Simulation summary

GaBP2(11-20) surface (No. 156), 3.5 Å film | HSE06@PBE | calculated E_g 1.98 eV
LaBr2Cl (No. 6) | DFT-HSE06 | calculated E_g 4.79 eV
orthorhombic SnSe (No. 62), atomically thin sheet, 1 layer | rev-vdW-DF2 (remark: doubtful: the k-points may have missed a band edge, or a crossing of bands) | calculated E_g 1.00 eV [expt.: SnSe (alpha phase, Pnma): band gap = 1.4 eV (few layers, film, 6 layers, 4.2 K, scanning tunneling spectroscopy)]
brucite MgH2O2, atomically thin sheet, 5 layers | HSE06@PBE | calculated E_g 5.05 eV
CdCl2 (No. 166) | HSE06@PBE | calculated E_g 4.81 eV [expt.: band gap = 6.4 eV (single crystal, near-normal-incidence reflectance)]
PbSn2O3(010) surface (No. 11), 5.9 Å film | HSE06@PBE | calculated E_g 1.62 eV
Cd2NF (R-3m), (11-20) surface, 6.9 Å film | AM05 | calculated E_g 0.00 eV [expt.: bulk Cd2NF (alloy, Fm-3m): optical gap = 2.48 eV (298 K, UV-vis diffuse reflectance)]
low cristobalite (SiO2), (001)-oriented surface, 5.3 Å film | DFT-HSE06 | calculated E_g 5.09 eV [expt.: bulk SiO2 (hexagonal, P3121): band gap = 8.9 eV (direct)]
ordered MgBr0.5Cl1.5 (No. 8) | HSE06@PBE | calculated E_g 6.17 eV
WMoSe3Te (No. 12) | PBE+D3(BJ) | calculated E_g 0.61 eV
β-PbO (Pbcm) | HSE06@PBE | calculated E_g 2.97 eV [expt.: band gap = 2.7 eV (orthorhombic, indirect)]
CaMgF4 (I41md) | DFT (LDA) | calculated E_g 6.45 eV
Ni8Ag2Cu2SnSb3 (No. 139) | DFT (LDA) | calculated E_g 0.00 eV
Cd2TiSnO6 (No. 146) | BLYP | calculated E_g 1.76 eV
VWGe2Si2(110) surface (No. 123), 6.8 Å film | DFT-PBEsol | calculated E_g 0.00 eV
ZnSiCS (No. 160), atomically thin sheet, 3 layers | DFT (LDA) | calculated E_g 0.00 eV
TlBS3 (No. 14) | DFT-PBEsol | calculated E_g 1.49 eV
InN, (110) thin film, about 11 Å thick, with Al for the outermost In | DFT-PBE | calculated E_g 0.35 eV
MgCd2Zn2Te5(11-20) surface (No. 160), 6.7 Å film | DFT-HSE06 | calculated E_g 2.51 eV
Sn3STe2 (No. 164) | HSE03 (remark: doubtful: the step to a band edge, which was taken from another method's bands, may not hold here) | calculated E_g 0.00 eV
ordered TiSi0.5Ge0.5(010) surface (No. 12), 3.7 Å film | DFT-PBE | calculated E_g 0.00 eV
Sn8SSe5Te2 (No. 6) | HSE06@PBE | calculated E_g 0.78 eV
ordered In0.5Ga0.5N(11-20) surface (No. 156), 8.3 Å film | DFT (LDA) | calculated E_g 0.78 eV [expt.: In0.5Ga0.5N (alloy, wurtzite, P63mc): band gap = 1.75 eV (film, 295 K, optical absorption)]
NiCu2Al3 (P-3m1), (10-10) surface, 3.6 Å film | DFT-PBE | calculated E_g 0.00 eV
Hf3ZrS4Te4 (No. 8) | rSCAN | calculated E_g 0.00 eV
ordered SnSe1.25S0.75 (No. 8), atomically thin sheet, 3 layers | PBE+D3(BJ) | calculated E_g 0.71 eV
CaBiS2F (No. 129) | HSE03 | calculated E_g 1.08 eV
Al3GaP4 (P-43m) | GW (G₀W₀@PBE) | calculated E_g 2.20 eV
PbSnBr4 (No. 12) | HSE06@PBE | calculated E_g 2.84 eV
AgSbTeSe (No. 119) | LAK | calculated E_g 0.00 eV
Sb2Se3 (No. 62) | PBE+D3(BJ) | calculated E_g 0.78 eV [expt.: band gap = 1.2 eV (orthorhombic, 0 K, approximate)]
Zn3S2Se (No. 156) | PBE0@PBE | calculated E_g 3.45 eV